Compound; Symmetry; System; Theory; Remark; Calculated band gap [eV]; experiment
As4Se3Te3; Cm, No. 8; biaxial ε∥ = -2%, (100) plane; GW (G₀W₀@r2SCAN); -; 0.8; unstrained As2Se1.5Te1.5 (alloy, amorphous): optical gap 0.94 eV (optical absorption edge)
chalcopyrite ZnGeAs2; I-42d; -; mTASK; -; 1.1; band gap 1.15 eV
Ca2Pd2Cd; Immm, No. 71; -; WC; -; 0.0; -
calcium metagermanate (CaGeO3); Pm-3m, No. 221; constrained to the CaSiO3 lattice; HSE; -; 4.9; -
Cs3Tl2InO6; C2/m, No. 12; -; GGA-PBEsol; -; 1.3; -
LaZrBiO6; P312, No. 149; -; HSE; -; 3.6; -
WZn2Ag; P4/mmm; -; HSE; -; 0.0; -
Mg2Cd2Se3S; Imm2; -; HSE; -; 1.1; -
Ti4C3N; Pm-3m, No. 221; -; HSE; -; 0.0; -
MgZnSe2; P-4m2; 2 + 2 superlattice; HSE; -; 2.9; -
InGa2Al3As4Sb2; Cm; -; TASK; -; 1.1; -
YOs2Al2B; P4/mmm, No. 123; -; PBEsol+SOC; -; 0.0; -
Ag2ZrCl6; R-3, No. 148; biaxial ε∥ = +1%, (0001) plane; r2SCAN+D3(BJ); -; 3.0; -
Nd2Ni2GeSi; P-6m2, No. 187; -; PBEsol+DMFT; 4f levels left out; 0.0; -
V2Cu3Ir3; P-6m2; -; HSE12s; -; 0.0; -
Sr2HgO3; R-3m, No. 166; constrained to the Ba2HgO3 lattice; r2SCAN0; -; 4.2; -
LiCd2AlS4; I-42m, No. 121; -; r²SCAN; -; 2.9; -
MgAl2O4; Cmcm; +1% uniaxial strain along [001], other dimensions held; r2SCANh; -; 7.0; -
Pb4Cd2Se3Te3; Cm, No. 8; -; AM05; -; 0.3; -
MgTi2Sn; P4/mmm, No. 123; constrained to the MgSc2Sn lattice; revTPSS; -; 0.0; -
GeSi5; Imm2, No. 44; -1.5% uniaxial strain parallel to [010]; SOGGA11-X; -; 2.6; -
Sc3GaN4; Cmmm, No. 65; -; HSE03; -; 1.4; -
W2MoPt; Pmmm, No. 47; -; r²SCAN; -; 0.0; -
Ga7AlN5As3; P3m1, No. 156; -4.5% equibiaxial strain in (0001), other strain components zero; DFT-LDA; -; 0.0; -